Task: estimate the r2SCAN result for NiCuSn2 (space group P63/mmc).
Answer: volume 18.0 Å³/atom

Task: estimate the r²SCAN with independent particles and r²SCAN's gap, at long wavelengths result for Ca3SbAs (space group R-3).
Answer: long-wave birefringence by independent particles 0.054 and long-wave refractive index by independent particles 2.75

Q: What does PBEsol give for Gd3B2N3 (space group Cmmm)?
A: The mean linear thermal expansion at 300 K in the full quasi-harmonic approximation by PBEsol is 8.4 10⁻⁶/K and the share of the other modes' expansion at 300 K that stiffening modes cancel, by PBEsol is 0.0 %.

Q: What does r2SCAN give for KNa2B3O6 (space group P21/c)?
A: The density is 2.49 g/cm³, the energy above competing phases is 14 meV/atom and the cohesive energy is 5.65 eV/atom.

Q: What does AMSET (r²SCAN's bands fitted to HSE06's, with spin-orbit coupling) give for K2TiWN4 (space group I-4) (temperature: 300, bands: hse06, carriers: holes, doping: 19)?
A: The mobility of holes at 300 K by AMSET is 26 cm²/(V s), the mobility of holes at 300 K by AMSET along the second-best axis is 29 cm²/(V s), the share of polar phonons in the pure crystal's scattering of holes at 300 K is 90 %, the rate at which polar phonons scatter holes in the pure crystal at 300 K is 60.9 per ps, the mobility with 10¹⁹ holes per cm³ at 300 K by AMSET is 25 cm²/(V s) and the conductivity with 10¹⁹ holes per cm³ at 300 K by AMSET is 40 S/cm.

Task: estimate the r2SCAN result for ErMgGa3 (space group Imma).
Answer: density 7.06 g/cm³, energy above competing phases 29 meV/atom and states at Fermi level 0.29 per eV per atom

Q: What does r²SCAN+rVV10 give for Cu2FeGaTe4 (space group P-4m2)?
A: The energy above competing phases is 66 meV/atom.

Task: estimate the r2SCAN result for defect chalcopyrite HgGa2Te4.
Answer: net magnetic moment 0.00 μB/atom

Q: What does DD-r²SCANH with spin-orbit coupling give for Ge3F8 (space group C2/m)?
A: The excess of the least direct gap over the band gap by DD-r2SCANH is 0.01 eV.

Q: What does r²SCAN+rVV10 give for Na7TlSe2 (space group I4/mmm)?
A: The least plasma energy over polarisations is 0.28 eV, the share of sunlight that a flat surface absorbs is 61 %, the plasmonic quality −ε1/ε2 at 633 nm is 0.00 and the reflectance at 633 nm is 23 %.

Q: What does r2SCAN give for CsUO3Cl (space group P21/m)?
A: The volume is 23.1 Å³/atom.
Measurements on CsUO3Cl (P21/m) find a volume of 22.59 Å³/atom (296 K, diffraction).

Task: estimate the r2SCAN result for ScAlO3 perovskite (space group Pnma).
Answer: bulk modulus 229 GPa
Experimentally, it has a bulk modulus of 232 GPa (orthorhombic perovskite, 298 K).

Task: estimate the r2SCAN result for TcAgP4 (space group C2/m).
Answer: formation energy -0.25 eV/atom

Q: What does PBEsol, at 300 K with vibrations give for LiZr2S4 (space group Fd-3m)?
A: The volume at 300 K with vibrations by PBEsol is 20.79 Å³ per atom.

Task: estimate the r2SCAN result for NpHfN2 (space group R-3m).
Answer: density 13.94 g/cm³, energy above competing phases -47 meV/atom, cohesive energy 6.87 eV/atom and states at Fermi level 0.54 per eV per atom

Q: What does r²SCAN+U+V (U and V by linear response) give for Mn3As2 (space group P-3m1) (element: Mn)?
A: The largest moment of an atom by r2SCAN+U+V is 4.58 μB.

Task: estimate the r²SCAN+rVV10 result for CaSiH6 (space group F-43m).
Answer: volume 9.7 Å³/atom

Task: estimate the at 0 K, r²SCAN result for Pb(OH)Cl (space group P63mc).
Answer: largest clamped Pockels coefficient r 15.22 pm/V, largest clamped n³r 130.5 pm/V and largest clamped n³r over the permittivity along the field 8.86 pm/V

Task: estimate the r²SCAN+rVV10 result for LiGeI3 (space group R3c).
Answer: formation energy -0.69 eV/atom

Task: estimate the r²SCAN+rVV10, with polar phonons by Feynman's polaron result for KMgP (space group P4/nmm).
Answer: mass of the electrons' large polaron 0.277 mₑ and mass of the holes' large polaron 1.562 mₑ

Task: estimate the r2SCAN result for Si2O(PO4)2 (space group P-1).
Answer: electronic permittivity 2.64, lowest optical vibration 117 cm⁻¹, highest vibration at Γ, with the longitudinal shift 1301 cm⁻¹ and polar coupling factor 1/ε∞ − 1/ε0 0.224

Task: estimate the r2SCAN result for ZnAlSbSe (space group Pmm2).
Answer: mean electron effective mass 0.14 m_e

Task: estimate the DD-r²SCANH with spin-orbit coupling result for InI (space group Cmcm).
Answer: computed band gap 1.93 eV

Q: What does HSE06, on the structure from r²SCAN, of the electrons alone, at long wavelengths give for BeAs2 (space group C2221)?
A: The birefringence in HSE06 is 0.222 and the refractive index in HSE06 is 2.967.

Task: estimate the PBEsol, quasi-harmonic to first order result for ordered Sr0.5Ca0.5Tl7 (space group P4/mmm).
Answer: mean linear thermal expansion at 300 K by PBEsol 33.4 10⁻⁶/K, mean Grüneisen parameter at 300 K by PBEsol 2.43 and thermal pressure coefficient at 300 K by PBEsol 3.56 MPa/K

Task: estimate the r2SCAN result for K3OBr (space group C2/m).
Answer: volume 30.0 Å³/atom

Q: What does r²SCAN+rVV10 give for SrIn3 (space group I4/mcm)?
A: The share of sunlight that a flat surface absorbs is 19 %, the plasmonic quality −ε1/ε2 at 532 nm is 1.61, the reflectance at 532 nm is 79 %, the transmittance of daylight through a film 10 nm thick is 25 %, the contrast of the reflectance between polarisations at 532 nm is 0 points and the ratio of the second-greatest to the greatest of the three principal plasma energies is 1.

Q: What does PBEsol give for A15 V3Ir (space group Pm-3n)?
A: The phonon-limited resistivity at 300 K is 24.2 μΩ cm.

Task: estimate the r2SCAN result for Hf3NbC4 (space group Pm-3m).
Answer: density 11.56 g/cm³, energy above competing phases 2 meV/atom, cohesive energy 7.98 eV/atom and states at Fermi level 0.19 per eV per atom

Q: What does PBEsol, from the optical spectrum give for half-Heusler MgCuSb (wavelength: 250, thickness: 10)?
A: The plasma energy of the free electrons is 2.90 eV.

Task: estimate the HSE06 result for TlBF4 (space group I41/amd).
Answer: computed band gap 7.17 eV

Task: estimate the r2SCAN result for LaGaAlH (space group P3m1).
Answer: density 5.39 g/cm³, energy above competing phases -34 meV/atom, cohesive energy 3.85 eV/atom and states at Fermi level 0.02 per eV per atom